Compound & Space group & Functional & V/N [Å³ per atom] & expt. \\
\hline
ScBaS$_2$ & R$\bar{3}$m, No. 166 & r2SCAN & 23.7 & - \\
PtNi$_{15}$Mg$_8$O$_{24}$ & Cmm2, No. 35 & r²SCAN+U & 9.4 & - \\
CaPoO$_3$ & Pna2$_1$, No. 33 & r2SCAN & 15.2 & - \\
zirconium nitride & R$\bar{3}$m, No. 166 & r2SCAN & 12.1 & ZrN (Fm-3m): volume = 11.99 Å³/atom (diffraction) \\
WTa$_{35}$N$_{18}$ & Cm, No. 8 & PBEsol & 13.1 & - \\
InLa$_3$O$_6$ & Cmc2$_1$, No. 36 & r²SCAN+rVV10 & 16.3 & - \\
tin diselenide & Pnma, No. 62 & r²SCAN+rVV10 & 26.2 & SnSe2 (P-3m1): volume = 25.74 Å³/atom (diffraction) \\
CaNi9Al10 & P3m1 & r2SCAN & 13.4 & - \\
In$_{16}$IrSb$_{16}$ & I$\bar{4}$3m, No. 217 & r²SCAN+rVV10 & 33.7 & - \\
Sc7Hf12TiMo4N24 & C2 & r2SCAN & 11.2 & - \\
Co$_2$FeV & P4/mmm, No. 123 & r2SCAN & 11.3 & - \\
MnAt$_2$ & P$\bar{3}$m1, No. 164 & r²SCAN+rVV10 & 36.3 & - \\